Calculated properties

[PET-OMat-S (machine-learned potential)] MnP-type NiSi, under uniaxial strain of -1% in the [001] direction: volume per atom = 12.1 A^3/atom [measured: unstrained NiSi (Pnma): volume 12.10 Å³/atom (diffraction)]
[DFT (PBE)] alpha-NaOH (space group Cmcm): volume per atom = 11.2 A^3/atom [measured: NaOH (P21/m): volume 10.98 Å³/atom (diffraction)]
[DFT (r2SCAN)] B2 CoAl (space group Pm-3m), pressurized to 12 GPa: volume per atom = 10.7 A^3/atom
[DFT (PBEsol)] Pb2ZrSnO6 (space group Pmm2): volume per atom = 14.1 A^3/atom
[PET-OMat-S (machine-learned potential)] NiCuIn3 (space group P3m1), -0.5% uniaxial strain along [1-100]: volume per atom = 18.9 A^3/atom
[WC] cubic SrHfO3 (space group Pm-3m): volume per atom = 13.8 A^3/atom
[rigid-ion Morse (force field)] GeSi3O8 (space group Immm), (001)-plane biaxial strain: +2.25%: volume per atom = 8.9 A^3/atom
[PET-MAD-S 1.6 (machine-learned potential)] Mg2MoC2F (space group P-6m2): volume per atom = 12.0 A^3/atom
[GFN1-xTB (tight binding)] GeSi2N4 (space group P21/m), +0.8% uniaxial strain along [010]: volume per atom = 11.9 A^3/atom
[EAM (force field)] Ag (space group R-3m), pressurized to 4 GPa: volume per atom = 16.4 A^3/atom [measured: Ag (Fm-3m) at ambient pressure: volume 17.06 Å³/atom (diffraction)]
[MS2] Cs2Y2S3O (space group Pm): volume per atom = 26.8 A^3/atom
[DFT (PBEsol)] B1 SiC: volume per atom = 8.2 A^3/atom [measured: SiC (R3m): volume 10.35 Å³/atom (diffraction)]
[revTPSS] InGa4As5 (space group I-4): volume per atom = 23.9 A^3/atom
[DFT (PBEsol)] Fe2S3 (space group R-3c): volume per atom = 13.2 A^3/atom
[DFT-LDA] wurtzite InSb, (0001)-plane biaxial strain: -2%: volume per atom = 32.7 A^3/atom [measured: unstrained InSb (F-43m): volume 33.98 Å³/atom (diffraction)]
[PET-MAD-S 1.6 (machine-learned potential)] gamma-TiCu, pressurized to 16 GPa: volume per atom = 12.8 A^3/atom [measured: TiCu (P4/nmm) at ambient pressure: volume 14.22 Å³/atom (diffraction)]
[DFT (PBE)] B2 AlRu (space group Pm-3m): volume per atom = 13.5 A^3/atom [measured: volume 13.39 Å³/atom (diffraction)]
[LAK] KGeAsCl2 (space group P-6m2): volume per atom = 29.3 A^3/atom
[PBE+D3(BJ)] Hf2ZrSe5Te (space group Cm), (100)-plane biaxial strain: -3%: volume per atom = 24.3 A^3/atom
[DFT (PBE)] YMn2Ge2C (space group P4/mmm), ferromagnetic (001) planes stacked antiferromagnetically: volume per atom = 14.0 A^3/atom
[rev-vdW-DF2] Ge2Sc2Te5 (space group P-3m1): volume per atom = 28.5 A^3/atom
[DFT (PBE)] Ti3Mn3Sn2 (space group P-6m2), under uniaxial strain of +0.5% in the [0001] direction (remark: doubtful): volume per atom = 16.5 A^3/atom
[RPBE] RbAgCuBr4 (space group P42/mmc), (100)-plane biaxial strain: -2%: volume per atom = 36.4 A^3/atom
[DFT (PBEsol)] Mo3CrN4 (space group P-6m2), P3m1 ordering, 6% unlike pairs: volume per atom = 9.3 A^3/atom